r2SCAN meta-GGA gives a neutral iridium monovacancy (next to 12 Ir) in Ir7Zn (Fm-3m) (32-atom simulation cell) an average outward relaxation of the first-neighbor shell around the defect of -0.007 Å and a largest displacement magnitude among host-lattice atoms of 0.007 Å.
MS0 predicts that carbon at the nitrogen position in Y2SnN (P63/mmc) (site fraction 1/8) has a DOS near E_F (about ±0.4 eV) of 0.336 states/eV per atom.
DFT (PBEsol) gives Sc6ZnAl5 (Cmmm) a Debye temperature from elastic wave velocities of 451.1 K.
r2SCAN meta-GGA gives V2CuGa(010) surface (P21/m) (slab thickness = 4.7 Å) a surface energy of 2.11 J/m2.
DFT-LDA gives IrNiO4(110) surface (I41md) (slab thickness = 6.6 Å) (remark: doubtful) an E_vac − E_F of 6.62 eV.
r2SCAN meta-GGA predicts that a neutral C interstitial in W2Cr2CN3 (P-6m2) (32-atom cell) (remark: doubtful: the result may have an error that comes from the set-up or the analysis) has a largest displacement magnitude among host-lattice atoms of 1.562 Å.
r2SCAN meta-GGA predicts that Ir8Ni(100) surface (I4/mmm) (slab thickness = 8.1 Å) has a surface energy of 3.06 J/m2.
MS-B86bl gives Ag15In4Sb (P4/mmm) a DOS near E_F (about ±0.4 eV) of 0.294 states/eV per atom.
PET-OMAD-S (machine-learned potential) gives HfTiMoPd (P4mm) an average volume per atom of 16.5 Å3/atom.
LDA (VWN) gives DyHg(110) surface (Pm-3m) (slab thickness = 5.2 Å) a theoretical energy gap of 0.00 eV.
HSE06 hybrid DFT predicts that a sheet of Sn2S3 has a theoretical maximum bandgap in the neighbourhood of the Fermi energy of 1.786 eV and a theoretical HOMO-LUMO gap of 1.786 eV.
MS1 gives the (010) surface of MgBeCd2Te4 (Cm) (8.8 Å film) an electron affinity χ of 3.34 eV.
EV93 predicts that a neutral Ga vacancy (12-fold site) in AgGa6 (P4/mmm) (28-atom cell) has a DOS near E_F (about ±0.4 eV) of 0.374 states/eV per atom.
r2SCAN meta-GGA gives TaFeGe(10-10) surface (P-62m) (slab thickness = 10.7 Å) a theoretical energy gap of 0.00 eV.
r2SCAN meta-GGA gives silver at the magnesium position in MgHfAl2 (P4/mmm) (site fraction 1/8) (remark: doubtful) a substitution energy E_sub of -0.17 eV.
HISS predicts that CaAgF3(11-20) surface (R3c) (slab thickness = 11.9 Å) has an electron affinity χ of 2.70 eV.
DFT (PBEsol) gives UFe5Si3 (P4/mmm) (remark: doubtful) an a-axis length of 3.869 Å and a cell length c of 7.465 Å.
HSE06 hybrid DFT predicts that Zr3Ti4NiSi8 (Pm) (remark: doubtful: the average over energy may be far from the value at the Fermi level itself, and can even change the other way) has a DOS near E_F (about ±0.4 eV) of 0.321 states/eV per atom.
vdW-DF3-opt1 predicts that HfPtSi (Pnma) has an average volume per atom of 15.9 Å3/atom. When it is measured, the volume is 15.91 Å³/atom (diffraction).
DFT (PBEsol) predicts that PtNi8(100) surface (I4/mmm) (slab thickness = 3.7 Å) (remark: doubtful) has a magnetic moment of 0.69 μB/atom.
HISS gives In2HfCl2Br4 (C2/m) a theoretical minimum direct band gap of 4.053 eV.
MACE-MPA-0 (machine-learned potential) gives TaIr5(100) surface (Cmmm) (slab thickness = 3.9 Å) a surface energy of 2.71 J/m2.
r2SCAN meta-GGA gives PbTe2(001) surface (Pa-3) (slab thickness = 3.8 Å) a surface energy of 0.30 J/m2.
PET-OMAD-S (machine-learned potential) gives Sc5AsSe4(100) surface (Immm) (slab thickness = 5.7 Å) a surface energy of 1.11 J/m2.